Computed values

V$_{6}$SnSb (Pm$\bar{3}$) was studied in WC, where its density of states within about 0.2 eV of the Fermi level equals 0.970 states/eV per atom.

quartz (SiO$_{2}$) (P3$_{2}$21) was studied in HSE06@PBE, where its computed smallest direct gap equals 8.147 eV. Experiment gives SiO2 (P42/mnm) an optical gap of 8.75 eV (single crystal, 290 K, optical absorption threshold).

Within DFT (PBEsol), Ti$_{3}$CN$_{2}$ (C2/m) (-2% biaxial strain in the (001) plane) is found to have a lattice constant a of 15.24 Å, a lattice constant b of 2.936 Å, a lattice constant c of 5.231 Å, a density of 5.505 g/cm³, a mean distance to the nearest neighbour of 2.089 Å and a shortest distance from C to its first shell of neighbours of 2.084 Å.

ordered WSe$_{0.25}$Te$_{1.75}$ (Pm) was studied in PBE+D3(BJ), where its energy of formation equals -0.1 eV/atom.

InGaO$_{3}$ (Cm) (+0.8% uniaxial strain along [001]) was studied in DFT (r2SCAN), where its hole mass (harmonic mean over directions) equals 1.897 m_e, its energy relative to the unstrained cell equals 0.363 meV/atom and its uniaxial stress, positive in tension equals 1.236 GPa.

Sb$_{2}$Te$_{3}$ (Pnma) (+2% biaxial strain in the (100) plane) was studied in PBE+D3(BJ) (remark: doubtful), where its hole mass (harmonic mean over directions) equals 0.225 m_e. When unstrained Sb2Te3 (R-3m) is measured, the hole mass is 0.34 m_e (300 K).

Fe$_{2}$CoNi (Pmm2) was studied in PET-OMat-S (machine-learned potential) (remark: without LO-TO splitting), where its top optical phonon equals 282 cm-1.

Cu$_{3}$TaTe$_{3}$Se (R3m) was studied in DFT (PBE), where its computed smallest direct gap equals 1.623 eV.

Hf3Nb2C5 (R-3m) (at 10 GPa) was studied in DFT (PBEsol), where its volume equals 11 Å³/atom.

MgZnHf2O6 (R3) (-1.6% biaxial strain in the (0001) plane) was studied in HSE06@PBE, where its computed band gap equals 6.6 eV.

Ga$_{4}$P (P$\bar{4}$3m) was studied in rev-vdW-DF2, where its energy of formation equals 0.1 eV/atom.

CoPtB (Ima2) was studied in MACE-MPA-0 (machine-learned potential), where its bulk modulus equals 256 GPa.

HfVO4 (P4/mmm) was studied in DFT (PBE), where its density of states within about 0.2 eV of the Fermi level equals 0.323 states/eV per atom, its spin polarisation near the Fermi level equals 100 % and its largest spin moment on one atom equals 1.005 μB.

ScTlMo$_{2}$O$_{8}$ (P$\bar{3}$m1) (+2.4% uniaxial strain along [0001]) was studied in DFT (PBEsol) (remark: doubtful), where its hole mass (harmonic mean over directions) equals 1.686 m_e.

BiRuO3 (R3c) was studied in DFT (PBEsol), where its lowest optical phonon at the zone centre (negative if imaginary) equals 85.84 cm⁻¹.

Within DFT (PBEsol), a sheet of WMoSe4 (+0.75% uniaxial strain along a shortest lattice vector) (remark: doubtful: the k-points may have missed a band edge, or a crossing of bands) is found to have a computed smallest direct gap of 1.550 eV.

Within DFT (PBEsol), ThNi$_{2}$Ge$_{2}$ (I4/mmm) (-0.75% biaxial strain in the (001) plane) (remark: without LO-TO splitting) is found to have a top optical phonon of 262 cm-1.

In3GaN4 (P3m1) was studied in hybrid DFT (HSE06), where its computed band gap equals 0.8 eV.

NiCo$_{5}$Pd$_{2}$ (P3m1) was studied in DFT (LDA), where its lattice constant a equals 2.534 Å, its lattice constant c equals 16.17 Å, its density equals 10.46 g/cm³, its mean distance to the nearest neighbour equals 2.426 Å, its shortest distance from Co to its first shell of neighbours equals 2.379 Å and its longest distance from Co to its first shell of neighbours equals 2.582 Å.

Within DFT (PBE), KAu3NI (P3m1) (remark: doubtful: it includes the strain energy of another functional's geometry) is found to have an energy of formation of 0.2 eV/atom.

ordered PbS$_{0.5}$Se$_{0.5}$ (P4/nmm) was studied in r2SCAN+rVV10, where its hole mass (harmonic mean over directions) equals 0.135 m_e.

Te2MoO9 (Cmmm) was studied in PW91, where its volume equals 15 Å³/atom.

Within DFT (PBEsol), NbFeCo$_{3}$Cu$_{3}$ (P$\bar{4}$m2) (-3.6% uniaxial strain along [001], other dimensions held) is found to have a density of states within about 0.2 eV of the Fermi level of 0.578 states/eV per atom, a spin polarisation near the Fermi level of -69.31 %, a largest spin moment on one atom of 2.764 μB and a uniaxial stress, positive in tension of -11.26 GPa.

La$_{3}$Au$_{4}$ (R$\bar{3}$) was studied in SevenNet-0 (machine-learned potential), where its shear modulus (Hill average) equals 15.00 GPa, its Young's modulus (Hill average) equals 41.88 GPa, its elastic constant C11 equals 89.26 GPa, its elastic constant C12 equals 60.04 GPa, its elastic constant C13 equals 56.37 GPa and its elastic constant C33 equals 80.13 GPa.